orthorhombic SnTiO₂S₂ [Cmmm] by DFT-PBEsol → CBM effective mass 0.40 m0
wurtzite MgTe [P6₃mc] by DFT-PBE → static ε_r 8.0 [measured: static permittivity = 6.1 (β, wurtzite)]
rhombohedral KLiNb₂O₆ [R3] by DFT-PBE (remark: without LO-TO splitting) → highest optical phonon frequency at Γ 767 cm-1
Ho2CoGa8 [P4/mmm] by DFT-PBE → formation enthalpy -0.48 eV atom⁻¹
LaOCl [P4/nmm] by HSE06@PBE → calculated electronic band gap 6.05 eV
tetragonal Sr₂HfSnO₆ [I4/m], under uniaxial strain of -3% in the [110] direction, other dimensions fixed by PBE0@PBE → calculated electronic band gap 6.64 eV
α-Sn [Fd-3m] by MACE-MPA-0 (machine-learned potential) → energy relative to the β-Sn phase -27.67 meV/atom
orthorhombic CsCu₂Cl₃ [Cmcm] by PET-OMat-S (machine-learned potential) → volume per atom 27.8 A^3/atom [measured: volume = 26.35 Å³/atom (diffraction)]
monoclinic SiGeF₈ [C2/m] by r2SCAN+rVV10 (remark: doubtful: it relaxed to a cell whose proportions differ from the given one's by over 8%) → calculated electronic band gap 5.49 eV
VNb2TaO8 [P2/m], -0.5% biaxial strain in the (100) plane by DFT-PBE (remark: doubtful) → electronic DOS in a window of about ±0.4 eV centered on the Fermi energy 0.455 states/eV per atom, maximum spin magnetic moment on a single atom 1.547 Bohr magnetons, E_strain 0.487 meV/atom, average of the two in-plane principal stresses (tension taken as positive) -1.166 GPa
tetragonal La₂ZnPbO₆ [P4/mmm] by MACE-MPA-0+D3(BJ) (machine-learned potential) (remark: without LO-TO splitting) → highest optical phonon frequency at Γ 797 cm-1
SrPbPI, isolated sheet by PBE0@PBE → calculated electronic band gap 2.34 eV
L21 Co₂MnSb by DFT-PBEsol → maximum spin magnetic moment on a single atom 3.410 Bohr magnetons, Poisson's ratio from the Hill-averaged bulk and shear moduli 0.315, longitudinal acoustic velocity (polycrystalline average) 5.465 km s⁻¹, transverse sound velocity v_t of the polycrystalline aggregate 2.843 km s⁻¹, Debye temperature (elastic) 402.4 K
VNbO4 [P-421m], spins alternating (100) planes by rSCAN → net magnetic moment μ 0.00 μB/atom
orthorhombic TlIn₃PAs₃ [Amm2] by PET-MAD-S 1.6 (machine-learned potential) (remark: without LO-TO splitting) → highest optical phonon frequency at Γ 287 cm-1
rhombohedral MgMn₃O₇ [R3̄] by PBE+U → formation enthalpy -2.06 eV atom⁻¹
NaSnSb [P63mc] by PET-MAD-S 1.6 (machine-learned potential) → Voigt–Reuss–Hill shear modulus 14.79 GPa, polycrystalline Young's modulus (Hill) 37.62 GPa, second-order elastic constant C11 57.71 GPa, second-order elastic constant C12 17.60 GPa, second-order elastic constant C13 19.76 GPa, second-order elastic constant C33 29.56 GPa
rammelsbergite (NiAs2) [Pnnm], +1.2% uniaxial strain along [010] by DFT-PBEsol → volume per atom 16.1 A^3/atom [measured: unstrained NiAs2 (Pnnm): volume = 16.29 Å³/atom (diffraction)]
cubic perovskite RbMnF₃ [Pm3̄m], under uniaxial strain of +3% in the [110] direction by DFT (LDA) → volume per atom 14.1 A^3/atom
trigonal ZrTaNb₄N₆ [P3m1] by MACE-MPA-0 (machine-learned potential) → minimum optical phonon frequency ω_min at the Γ point (imaginary modes negative) 65.38 cm-1
cubic GeTe [Fm3̄m] by LAK → formation enthalpy 0.11 eV atom⁻¹ [measured: GeTe (R3m): formation enthalpy = -7.8 kcal/mol, or -0.169 eV/atom (298 K)]
CoNiBr₄, isolated sheet, strained +2.25% along both in-plane axes by LDA+U → CBM depth below vacuum 5.05 eV
Heusler AuCuZn₂ by SevenNet-l3i5 (machine-learned potential) → volume per atom 14.8 A^3/atom [measured: volume = 14.26 Å³/atom (diffraction)]
rhombohedral Cd₆Se₅Te [R3] by HSEsol → calculated electronic band gap 1.49 eV
hexagonal BaCu [P6₃/mmc], under biaxial strain of +1.2% in the (112̄0) plane by DFT-PBE → lattice strain perpendicular to the (112̄0) planes -0.571 %
purple plague (AuAl₂) [Fm3̄m] by DFT-PBE → Debye temperature (elastic) 285.5 K [measured: Debye temperature = 192 K (from 197Au recoil-free fraction, Mössbauer recoil-free fraction)]
tetragonal BaTiO3 [P4mm], +1.2% biaxial strain in the (110) plane by DFT-PBE → length of lattice vector a 3.998 Å, unit-cell parameter c 4.253 Å, mass per unit volume 5.697 g/cm^3, mean NN distance 2.088 Å, shortest Ba nearest-neighbour distance 2.809 Å, longest Ba–neighbour distance in the first coordination sphere 3.032 Å [measured: unstrained BaTiO3 (P4mm): density = 5.9 g/cm³ (single crystal, given as specific gravity); unstrained BaTiO3 (tetragonal perovskite, P4mm): a = 3.994, c = 4.033 Å (XRD)]
trigonal TiSiC₂ [P3m1] by PW91 (remark: doubtful) → CBM effective mass 0.88 m0
CsPbClI2 [Pmmm] by PET-OMAD-S (machine-learned potential) → formation enthalpy -1.25 eV atom⁻¹
monoclinic HfZrGe₂O₈ [Pm] by DFT-r2SCAN → volume per atom 11.4 A^3/atom
tetragonal Ruddlesden-Popper Sr₃Hf₂O₇ [I4/mmm], under uniaxial strain of +1% in the [110] direction by DFT-PBEsol → volume per atom 14.5 A^3/atom
cubic NiSb [Fm3̄m] by PW91 → volume per atom 18.2 A^3/atom [measured: NiSb (P63/mmc): volume = 17.22 Å³/atom (diffraction)]